Calculated properties

Within DFT (r2SCAN), Cu$_{3}$NiRuCo$_{2}$ (Amm2) is found to have a density of states within about 0.4 eV of the Fermi energy of 0.732 states/eV per atom, a spin polarisation in the vicinity of the Fermi level of -42.26 % and a largest local spin magnetic moment μ$_{spin}$ of 1.991 μ_B.

Within DFT (r2SCAN), Ta2Mo2SSe6I (Cm) (middle pair) (remark: doubtful: the average over energy may be far from the value at the Fermi level itself, and can even change the other way) is found to have a density of states within about 0.4 eV of the Fermi energy of 0.346 states/eV per atom.

CuAg$_{6}$Au$_{5}$ (Immm) was studied in DFT (r2SCAN), where its density of states within about 0.4 eV of the Fermi energy equals 0.258 states/eV per atom.

Within DFT (r2SCAN), the neutral carbon interstitial in Ta$_{3}$As (P1) (32-atom cell) is found to have a density of states within about 0.4 eV of the Fermi energy of 0.516 states/eV per atom.

Within HISS, a cadmium dopant on a thallium site in TlTe (C2/c) (1 in 16) (remark: doubtful) is found to have a density of states within about 0.4 eV of the Fermi energy of 0.118 states/eV per atom.

Y$_{2}$MgCa (P4mm) was studied in DFT-PBEsol, where its density of states within about 0.4 eV of the Fermi energy equals 1.272 states/eV per atom.

A neutral boron-site vacancy (next to 2 N) in B$_{3}$NPAs (Cm) (24-atom cell) was studied in DFT (r2SCAN), where its density of states within about 0.4 eV of the Fermi energy equals 0.173 states/eV per atom.

Sc5Pt4Zn (P4/mmm) was studied in DFT-PBEsol, where its density of states within about 0.4 eV of the Fermi energy equals 0.636 states/eV per atom.

Within DFT (r2SCAN), a neutral palladium-on-germanium antisite defect in PdY$_{2}$Ge$_{2}$ (P4/mbm) (30-atom cell) is found to have a density of states within about 0.4 eV of the Fermi energy of 0.550 states/eV per atom.

Within hybrid DFT (HSE06), NiPt$_{2}$V (F222) is found to have a density of states within about 0.4 eV of the Fermi energy of 0.606 states/eV per atom.

Within DFT (r2SCAN), a neutral germanium-on-titanium antisite defect (14-fold site) in Ti$_{5}$Ge$_{2}$Si (Fmmm) (32-atom cell) is found to have a density of states within about 0.4 eV of the Fermi energy of 0.861 states/eV per atom.

Within DFT (r2SCAN), a neutral Ru vacancy (next to 2 Rh and 10 Ru) in Ru5Rh (R32) (24-atom cell) is found to have a density of states within about 0.4 eV of the Fermi energy of 0.933 states/eV per atom.

Within DFT (LDA), MnAl6 (Cmcm) is found to have a density of states within about 0.4 eV of the Fermi energy of 0.334 states/eV per atom.

A neutral palladium-site vacancy (next to 4 Mg, 6 Pd and 2 Y) in Pd$_{5}$YMg$_{2}$ (I4/mmm) (32-atom cell) was studied in DFT (r2SCAN), where its density of states within about 0.4 eV of the Fermi energy equals 0.334 states/eV per atom.

Within DFT (LDA), As substituting for Sn in Ti2NbSn (P42/mmc) (1 in 8) is found to have a density of states within about 0.4 eV of the Fermi energy of 1.359 states/eV per atom.

Within r²SCAN+rVV10, a neutral vacant gallium site (Va_{Ga}) (site 2 of 3) in Ga4 Mn1 Ni3 Y2 (P-4m2) (30-atom simulation cell) is found to have a density of states within about 0.4 eV of the Fermi energy of 0.600 states/eV per atom, a spin polarisation in the vicinity of the Fermi level of -2.38 % and a largest local spin magnetic moment μ$_{spin}$ of 3.853 μ_B.

Within DFT (r2SCAN), Co substituting for Cu (4-fold site) in Mn3Cu3Se8 (R-3m) (1 in 6) is found to have a density of states within about 0.4 eV of the Fermi energy of 0.495 states/eV per atom, a spin polarisation in the vicinity of the Fermi level of 28.88 %, a M$_{tot}$ per cell of 20.59 μ_B and a largest local spin magnetic moment μ$_{spin}$ of 3.455 μ_B.

Within hybrid DFT (HSE06), rock-salt GaAs is found to have a density of states within about 0.4 eV of the Fermi energy of 0.400 states/eV per atom.

In the lab, Pt5MnP (P4/mmm) shows an ordered moment of 3.051 μB (for Mn, 9 K, powder neutron diffraction). Within AM05, Pt$_{5}$MnP (P4/mmm) is found to have a density of states within about 0.4 eV of the Fermi energy of 0.454 states/eV per atom, a spin polarisation in the vicinity of the Fermi level of 32.98 % and a largest local spin magnetic moment μ$_{spin}$ of 3.868 μ_B.

A platinum dopant on a rhodium site in Zn$_{2}$RhY$_{3}$ (P4/mmm) (1 in 4) was studied in DFT (LDA), where its density of states within about 0.4 eV of the Fermi energy equals 0.717 states/eV per atom.

CrTa$_{2}$B$_{6}$ (P6/mmm) was studied in DFT (r2SCAN), where its density of states within about 0.4 eV of the Fermi energy equals 0.230 states/eV per atom, its spin polarisation in the vicinity of the Fermi level equals 4.25 % and its largest local spin magnetic moment μ$_{spin}$ equals 2.515 μ_B.

Within DFT (LDA), Ga$_{5}$PdLa (P4/mmm) is found to have a density of states within about 0.4 eV of the Fermi energy of 0.425 states/eV per atom.

Lu substituting for Sr in SrCuSb (P63/mmc) (25% Lu) was studied in LAK, where its density of states within about 0.4 eV of the Fermi energy equals 0.327 states/eV per atom.

A gallium dopant on a palladium site in A15 PdV$_{3}$ (12.5% Ga) was studied in hybrid DFT (HSE06), where its density of states within about 0.4 eV of the Fermi energy equals 0.670 states/eV per atom.